{"formula": "tetragonal PbSnZnS3", "sg": "I4mm", "xc": "PBEsol", "atomic volume [Å3/atom]": 22.6}
{"formula": "cubic SnTe (tin monotelluride)", "sg": "Pm-3m", "case": "under 2 GPa", "measured": "SnTe (Fm-3m) at ambient pressure: volume 31.55 Å³/atom (diffraction)", "xc": "PET-OMAD-S (machine-learned potential)", "atomic volume [Å3/atom]": 26.4}
{"formula": "SnHg3Se2Te2", "sg": "Cmm2", "xc": "r2SCAN", "ρ_calc [g/cm^3]": 7.287, "avg. NN distance r_NN [Å]": 2.743, "lattice parameter a [Å]": 8.938, "b [Å]": 10.34, "lattice constant c [Å]": 5.593, "average Sn-site bond length (4 nearest neighbors) [Å]": 2.948}
{"formula": "tetragonal Cs2IrCl2Br4", "sg": "I4/mmm", "xc": "SevenNet-0 (machine-learned potential)", "Voigt–Reuss–Hill shear modulus [GPa]": 2.95, "E_Hill [GPa]": 8.06, "elastic tensor component C11 [GPa]": 14.80, "elastic tensor component C12 [GPa]": 6.51, "elastic tensor component C13 [GPa]": 8.19, "elastic tensor component C33 [GPa]": 13.30}
{"formula": "orthorhombic InAlSe3", "sg": "Cmc21", "case": "+3% biaxial (010) strain at constant perpendicular cell length", "xc": "rev-vdW-DF2", "strain energy [meV per atom]": 15.41, "average in-plane stress (σ_xx + σ_yy)/2 (tensile > 0) [GPa]": 3.008}
{"formula": "zinc-blende gallium(III) nitride", "case": "uniaxial [110] strain of -1.6%", "measured": "unstrained GaN (zincblende, F-43m): density 6.095 g/cm³", "xc": "PBEsol", "ρ_calc [g/cm^3]": 6.159, "avg. NN distance r_NN [Å]": 1.939, "minimum distance from N to its nearest neighbors [Å]": 1.939, "distance from N to its farthest first-shell neighbor [Å]": 1.946, "mean strain normal to the load axis [%]": 0.410}
{"formula": "hexagonal tungsten carbide", "case": "-0.75% (11-20) biaxial strain", "xc": "HSE06", "near-Fermi-level density of states (DOS, window half-width ≈ 0.2 eV) [states/eV per atom]": 0.093, "strain energy [meV per atom]": 3.690, "average in-plane stress (σ_xx + σ_yy)/2 (tensile > 0) [GPa]": -7.662}
{"formula": "hexagonal BaHgBi", "sg": "P63/mmc", "xc": "WC", "near-Fermi-level density of states (DOS, window half-width ≈ 0.2 eV) [states/eV per atom]": 0.485}
{"formula": "orthorhombic C4H6Te2", "sg": "Fdd2", "xc": "PBEsol+D3(BJ)", "remark": "doubtful", "conduction-band effective mass [m0]": 3.30}
{"formula": "hexagonal PdNi3Si2", "sg": "P-6m2", "xc": "TM", "computed VBM–CBM gap [eV]": 0.00}
{"formula": "rhombohedral Sr3Bi2O4Te2", "sg": "R-3m", "xc": "r2SCAN+D4", "formation enthalpy [eV atom⁻¹]": -1.79}
{"formula": "orthorhombic HfWTi2Si4", "sg": "Pmm2", "case": "under 12 GPa", "xc": "HSE06", "computed VBM–CBM gap [eV]": 0.00}
{"formula": "cubic Ni3Si (trinickel silicide)", "sg": "Fm-3m", "xc": "r2SCAN", "atomic volume [Å3/atom]": 10.5}
{"formula": "monoclinic Ba4Sr3MgSn4", "sg": "Pm", "xc": "MGGAC", "conduction-band effective mass [m0]": 0.27}
{"formula": "rhombohedral Sr3Cr2O8", "sg": "R-3m", "case": "uniaxial [0001] strain of -0.75%", "measured": "unstrained Sr3Cr2O8 (monoclinic, orbitally ordered, C2/c): saturation moment per atom 0.1515 μB (single crystal, in a saturating field, 1.5 K, pulsed high-field magnetisation)", "xc": "PBEsol", "magnetization M [μ_B/atom]": 0.15}
{"formula": "tetragonal Sr2Pt3LiAs4", "sg": "P-4m2", "case": "in the Sr2Pt3LiSb4 lattice", "xc": "mBEEF", "remark": "doubtful", "near-Fermi-level density of states (DOS, window half-width ≈ 0.2 eV) [states/eV per atom]": 0.357}
{"formula": "monoclinic C3H9ClSi", "sg": "P21/m", "case": "+3% (100) biaxial strain", "xc": "r2SCAN+D3(BJ)", "computed direct band gap [eV]": 6.407}
{"formula": "monoclinic In3NAsSb", "sg": "Cm", "xc": "HSEsol", "remark": "doubtful: it includes the strain energy of another functional's geometry", "energy difference ΔE with respect to the Cm arrangement having 33% dissimilar-atom pairs [meV per atom]": -1.421}
{"formula": "monoclinic C2I4O2Pt2", "sg": "C2/c", "case": "-1.6% (010) biaxial strain", "xc": "rVV10", "atomic volume [Å3/atom]": 28.0}
{"formula": "LuInSn2", "sg": "P4/nmm", "xc": "rev-vdW-DF2", "near-Fermi-level density of states (DOS, window half-width ≈ 0.2 eV) [states/eV per atom]": 0.440}
{"formula": "RbAlP", "sg": "C2/m", "case": "-1.6% uniaxial strain along [010]", "xc": "PBEsol", "atomic volume [Å3/atom]": 25.0}
{"formula": "monoclinic Ti2Nb2Cr6CoNi", "sg": "P2/m", "xc": "r2SCAN+rVV10", "atomic volume [Å3/atom]": 13.1}
{"formula": "orthorhombic RuW3Ni2Co2Al8", "sg": "Fmmm", "xc": "PBEsol", "computed VBM–CBM gap [eV]": 0.00}
{"formula": "tetragonal Ge4RuCo4Ni", "sg": "P4/mmm", "xc": "PET-OMat-S (machine-learned potential)", "atomic volume [Å3/atom]": 12.4}